Calculated properties

Si16BC14N in P-42m, (110) surface by r2SCAN (remark: may be polar) → surface energy per unit area 3.07 J/m2
cubic TiCrTc2 in Fm-3m, #225 by r2SCAN → volume per atom 13.7 Å^3/atom
trigonal K3PtIn in P-3m1, #164 by r2SCAN → volume per atom 47.2 Å^3/atom
InSnTe2 in R-3m by r2SCAN+rVV10 → modulus of elasticity in shear 18 GPa, Young's modulus (Y) 48 GPa
monoclinic Cu3In2GaSe6 in C2, #5 by HSE06 → calculated smallest valence-to-conduction band separation at the same k-point 0.95 eV
hexagonal PdHg in P63/mmc, #194 by r2SCAN → volume per atom 18.3 Å^3/atom [observed: PdHg (P4/mmm): volume = 16.95 Å³/atom (diffraction)]
wurtzite cadmium(II) sulfide in P63mc, #186 by HSE06, with r2SCAN's spin-orbit correction → calculated band gap energy Eg of the photodiode material 2.27 eV
orthorhombic lanthanum dicarbide in Immm, #71 by rev-vdW-DF2 → volume per atom 16.1 Å^3/atom [observed: LaC2 (I4/mmm): volume = 16.95 Å³/atom (diffraction)]
Cu7Ge in Pmn21 by r2SCAN → magnetization M 0.00 μ_B/atom
La3RuN4F in I4/mcm by r2SCAN+rVV10 → volume per atom 14.9 Å^3/atom
monoclinic K2GeH2 in P21/m, #11 by r2SCAN → enthalpy of formation -0.24 eV/atom
tetragonal HgAl2SiSb4 in I-42m, #121, (110)-oriented surface by r2SCAN → surface energy per unit area 0.55 J/m2